DFT results

Task: estimate the DFT-HSE06 result for RaAl₂H₆ (R3m, no. 160).
Answer: calculated smallest valence-to-conduction band gap at the same k-point 2.772 eV

Q: What does DFT-HSE06 give for Ge3SeTe2 (Immm)?
A: The calculated smallest valence-to-conduction band gap at the same k-point is 0.420 eV.

Q: What does r²SCAN+D3(BJ) give for Cu2CdGeTe4 (I-42m)?
A: The calculated smallest valence-to-conduction band gap at the same k-point is 0.154 eV.

Q: What does DFT-HSE06 give for ferroelectric orthorhombic HfO₂ (uniaxial strain ∥ [001]: -4.5%, transverse dimensions constant)?
A: The calculated smallest valence-to-conduction band gap at the same k-point is 6.199 eV.
When unstrained HfO2 (phase not stated) is measured, the smallest direct gap is 5.9 eV.

Task: estimate the HISS result for Cu₂AlBS₄ (I4̄, no. 82) ((001) biaxial strain, ε = -0.8%).
Answer: calculated smallest valence-to-conduction band gap at the same k-point 3.545 eV, strain energy Es 0.828 meV per atom and half-trace of the in-plane stress tensor (compression negative) -1.034 GPa

Task: estimate the DFT-HSE06 result for 4H-SiC (P6₃mc, no. 186) (at p = 5 GPa).
Answer: calculated smallest valence-to-conduction band gap at the same k-point 4.459 eV
In experiments on SiC (cubic, F-43m) at ambient pressure, the smallest direct gap is 6.0 eV (300 K).

Q: What does rVV10 give for LaHAt₂ (P6₃/mmc, no. 194)?
A: The calculated smallest valence-to-conduction band gap at the same k-point is 2.522 eV.

Task: estimate the DD-PBE0+SOC result for chalcopyrite MgSiP₂ (cell parameters taken from CdSiP₂).
Answer: calculated smallest valence-to-conduction band gap at the same k-point 2.197 eV
As measured, unstrained MgSiP2 (I-42d) has a band gap of 2.2 eV.